Simulation summary

compound & space group & functional & remark & result & measured \\
\hline
anatase TiO$_{2}$ & - & GGA-PBE & - & density 3.773 g/cc; average nearest-neighbor distance 1.949 Å; a 3.806 Å; unit-cell parameter c 9.704 Å; minimum pair distance r$_{min}$ around Ti sites 1.949 Å & density 3.9 g/cm³ (anatase, theoretical density), a = 3.785, c = 9.513 Å (anatase, powder, diffraction database) \\
SnCSi$_{2}$S$_{8}$ & P3m1 & GGA-PBEsol & - & density 1.478 g/cc; average nearest-neighbor distance 2.002 Å; a 6.654 Å; unit-cell parameter c 12.99 Å; average S-site bond length (first coordination sphere) 2.015 Å & - \\
HfVMn & Imma & GGA-PBE & - & density 10.35 g/cc; average nearest-neighbor distance 2.649 Å; a 5.035 Å; b-axis length 5.135 Å; unit-cell parameter c 7.056 Å; ⟨d⟩ from the Hf site to its 16 NNs 2.996 Å & - \\
Ti$_{3}$C$_{2}$Ge & P6$_{3}$/mmc & GGA-PBEsol & - & density 5.535 g/cc; average nearest-neighbor distance 2.201 Å; a 3.065 Å; unit-cell parameter c 17.71 Å; ⟨d⟩ from the Ge site to its 6 NNs 2.730 Å & density 5.55 g/cm³, a = 3.084, c = 17.8 Å (powder, energy-dispersive XRD) \\
GeSn$_{3}$O$_{8}$ & C2/m & GGA-PBEsol & - & density 6.729 g/cc; average nearest-neighbor distance 1.968 Å; a 9.307 Å; b-axis length 6.269 Å; unit-cell parameter c 4.710 Å; angle β between the conventional lattice vectors a and c 90.22 degrees & - \\
InCu$_{2}$Sb & P4/mmm & GGA-PBEsol & - & density 8.494 g/cc; average nearest-neighbor distance 2.877 Å; a 4.333 Å; unit-cell parameter c 3.786 Å; ⟨d⟩ from the Cu site to its 12 NNs 2.940 Å & - \\
Al$_{4}$C$_{2}$Ge & R3m & GGA-PBE & - & density 3.325 g/cc; average nearest-neighbor distance 2.138 Å; a 3.230 Å; unit-cell parameter c 33.92 Å; average Ge-site bond length (first coordination sphere) 2.575 Å & - \\
CdNi$_{3}$Ge$_{4}$O$_{8}$ & Pm & GGA-PBE & not the ground state & density 5.134 g/cc; average nearest-neighbor distance 1.922 Å; a 8.512 Å; b-axis length 3.113 Å; unit-cell parameter c 8.667 Å; angle β between the conventional lattice vectors a and c 95.21 degrees & - \\
PbMgSSe & Pmm2 & GGA-PBEsol & - & density 5.708 g/cc; average nearest-neighbor distance 2.665 Å; a 4.142 Å; b-axis length 5.613 Å; unit-cell parameter c 4.286 Å; ⟨d⟩ from the Mg site to its 2 NNs 2.496 Å & - \\
ZrTi$_{5}$N$_{6}$ & P$\bar{3}$m1 & GGA-PBE & - & density 5.727 g/cc; average nearest-neighbor distance 2.144 Å; a 3.047 Å; unit-cell parameter c 14.95 Å; ⟨d⟩ from the Ti site to its 6 NNs 2.137 Å & - \\
Pt$_{2}$ZrCo$_{2}$ & I4/mmm & GGA-PBEsol & - & density 12.97 g/cc; average nearest-neighbor distance 2.556 Å; a 3.463 Å; unit-cell parameter c 12.79 Å; ⟨d⟩ from the Pt site to its 5 NNs 2.570 Å & - \\
WVO$_{5}$ & I4mm & GGA-PBEsol & - & density 4.526 g/cc; average nearest-neighbor distance 1.813 Å; a 5.088 Å; unit-cell parameter c 8.923 Å; ⟨d⟩ from the V site to its 5 NNs 1.817 Å & - \\
Al$_{2}$Os & Immm & r²SCAN & - & density 8.794 g/cc; average nearest-neighbor distance 2.572 Å; a 3.057 Å; b-axis length 4.354 Å; unit-cell parameter c 6.928 Å; ⟨d⟩ from the Al site to its 3 NNs 2.577 Å & - \\
SnRuBa$_{2}$O$_{6}$ & P4/mmm & GGA-PBEsol & - & density 7.309 g/cc; average nearest-neighbor distance 2.183 Å; a 4.031 Å; unit-cell parameter c 8.254 Å; ⟨d⟩ from the Ru site to its 4 NNs 2.016 Å & - \\
Hg3S2Se & P3m1 & r²SCAN & - & density 7.547 g/cc; average nearest-neighbor distance 2.587 Å; a 4.256 Å; unit-cell parameter c 20.90 Å; ⟨d⟩ from the Hg site to its 4 NNs 2.609 Å & - \\
ZnGa2 & I4/mcm & GGA-PBE & - & density 6.311 g/cc; average nearest-neighbor distance 2.680 Å; a 6.447 Å; unit-cell parameter c 5.186 Å; ⟨d⟩ from the Ga site to its 15 NNs 3.134 Å & - \\